DFT results

Compound & Space group & Case & Theory & Remark & Result & measured \\
\hline
MgLaIrGe2 & I-4m2 & +2.4% [001] uniaxial strain & DFT-HSE06 & - & calculated band gap 0.0 eV & - \\
W2Ru5Ni & Amm2 & biaxially strained by -1% in the (001) plane & DFT-r2SCAN & - & longest distance from Ni to its first shell of neighbours 2.726 Å; strain normal to the (001) plane 0.799 % & - \\
C6H4F8N2O6 & P-1 & biaxially strained by -0.8% in the (100) plane & r2SCAN+D3(BJ) & - & calculated band gap 4.8 eV & - \\
CTe2 & Pbcn & 1 GPa & TASK & doubtful & mean electron mass 0.59 m_e & - \\
XeC2O4F2 & C2/m & biaxially strained by -4.5% in the (100) plane, cell otherwise fixed & rVV10 & - & lowest optical phonon at the zone centre (negative if imaginary) 60.68 cm⁻¹ & - \\
Ba3FeSn2O9 & P-3m1 & at 2.5 GPa & MS1 & - & density of states within about 0.4 eV of the Fermi level 0.091 states/eV per atom; spin polarisation near the Fermi level 98.39 %; largest spin moment on one atom 3.466 μB & - \\
Mg3ZnTi2Si2O12 & P1 & - & DFT-PBEsol & doubtful & hole mass (harmonic mean over directions) 4.557 m_e & - \\
Fe3Co4 & I4/mmm & - & MACE-MPA-0 (machine-learned potential) & - & volume 12 Å³/atom & - \\
MnFe3S4 & P-42m & - & DFT-HSE06 & doubtful & calculated band gap 2.2 eV & - \\
Ba4CoNi3Ga8 & Cm & - & SevenNet-l3i5 (machine-learned potential) & - & volume 23 Å³/atom & - \\
W3Co2Al3 & P-62m & -1.2% biaxial strain in the (11-20) plane & SOGGA & - & volume 14 Å³/atom & - \\
SrZn4Sb4 & I4/m & - & DFT-PBEsol & - & density 6.762 g/cm³; mean distance to the nearest neighbour 2.812 Å; lattice constant a 8.877 Å; lattice constant c 5.212 Å; mean distance from the Zn site to its 4 nearest neighbours 2.787 Å & - \\
Ti3Sn & Pm-3m & biaxially strained by -1.6% in the (001) plane & vdW-DF2 & doubtful: the average over energy may be far from the value at the Fermi level itself, and can even change the other way & density of states within about 0.2 eV of the Fermi level 1.605 states/eV per atom & - \\
Ca2AgBiSe4 & P2/m & - & AM05 & - & energy of formation -1.1 eV/atom & - \\
Ni4Ru3Al & Pmmm & - & MACE-MPA-0 (machine-learned potential) & - & bulk modulus 205 GPa & - \\
Pu & Fddd & +3.6% biaxial strain in the (010) plane & DFT-r2SCAN & - & density of states within about 0.2 eV of the Fermi level 2.088 states/eV per atom; mean Fermi velocity 2.416 10⁵ m/s; energy relative to the unstrained cell 54.25 meV/atom; mean in-plane stress, positive in tension 13.19 GPa & - \\
Nb3TiC2Sn2 & P3m1 & - & HISS & - & calculated band gap 0.0 eV & - \\
Ca2SiO4 & P21/m & - & DFT-HSE06 & - & volume 13 Å³/atom & Ca2SiO4 (P21/c): volume = 12.32 Å³/atom (diffraction) \\
WMoS3Se & - & isolated sheet, in-plane uniaxial ε = -1%, ⊥ shortest lattice translation & DFT-PBEsol & - & calculated smallest direct gap 1.704 eV & - \\
UCuBi2 & P4/nmm & - & HISS & not the ground state & net moment 0.6 μB/atom & - \\
W16AgAu & C2/m & - & DFT-PBEsol & - & density of states within about 0.4 eV of the Fermi level 0.711 states/eV per atom; shear modulus (Hill average) 97.55 GPa; Young's modulus (Hill average) 263.3 GPa; Poisson's ratio (Hill average) 0.349; longitudinal speed of sound in a polycrystal 4.727 km/s; transverse speed of sound in a polycrystal 2.274 km/s & - \\
Xe & Fm-3m & - & HLE16 & - & median energy of the optical transitions 12.32 eV & - \\
FeRuPt4Ni4 & P4mm & -0.75% biaxial strain in the (110) plane & HSEsol & - & net moment 0.8 μB/atom & - \\
Sr2Y2O5 & P4/mmm & - & DFT (LDA) & doubtful: it includes the strain energy of another functional's geometry & energy of formation -3.3 eV/atom & - \\
PdAu & Imma & - & DFT-PBEsol & - & volume 16 Å³/atom & - \\
triclinic Mg2V2O7 & - & -0.5% [010] uniaxial strain & r2SCAN+rVV10 & - & energy relative to the unstrained cell 0.101 meV/atom; uniaxial stress, positive in tension -0.564 GPa & - \\
La2Zr2O7 & Fd-3m & biaxially strained by +2.4% in the (111) plane & DFT-PBEsol & - & volume 14 Å³/atom & unstrained La2Zr2O7 (Fd-3m): volume = 14.35 Å³/atom (diffraction) \\
HfSc2PdCu2Zn3 & Amm2 & - & TM & - & density of states within about 0.2 eV of the Fermi level 0.755 states/eV per atom & - \\
Sc4SnC2Se & P-6m2 & - & DFT-r2SCAN & - & volume 17 Å³/atom & - \\
Fe11Si & Cmmm & 9 GPa & DFT-r2SCAN & - & density of states within about 0.4 eV of the Fermi level 0.583 states/eV per atom; spin polarisation near the Fermi level -32.17 %; largest spin moment on one atom 2.640 μB & - \\
γ''-NbNi3 & I4/mmm & biaxially strained by +1.5% in the (001) plane, cell otherwise fixed & vdW-DF-cx & - & density of states within about 0.2 eV of the Fermi level 0.448 states/eV per atom; mean Fermi velocity 3.839 10⁵ m/s & - \\
MgIrSn2 & Cmcm & - & rMGGAC & - & calculated band gap 0.0 eV & - \\